We ran HSE06+D3 on Ir3Ge7-type Mo3Sb7 and found that its atomic volume is 20.7 Å³/atom.

When pyrite-type OsSe2 is calculated with MACE-MPA-0 (a learned potential that was trained on PBE), at its own relaxed structure and not DFT's, the ΔHf is -0.20 eV per atom. In experiments on it, the formation enthalpy is -120.1 kJ/mol (298.15 K).

When cubic O8W2Zr (P213, No. 198) is calculated with PBE+U, the calculated direct gap Eg^dir is 3.82 eV. Experimentally, O8W2Zr (P213) has a band gap of 4.0 eV.

When monoclinic AuITe (P21/c, No. 14) is calculated with r2SCAN, the ΔHf is -0.16 eV per atom.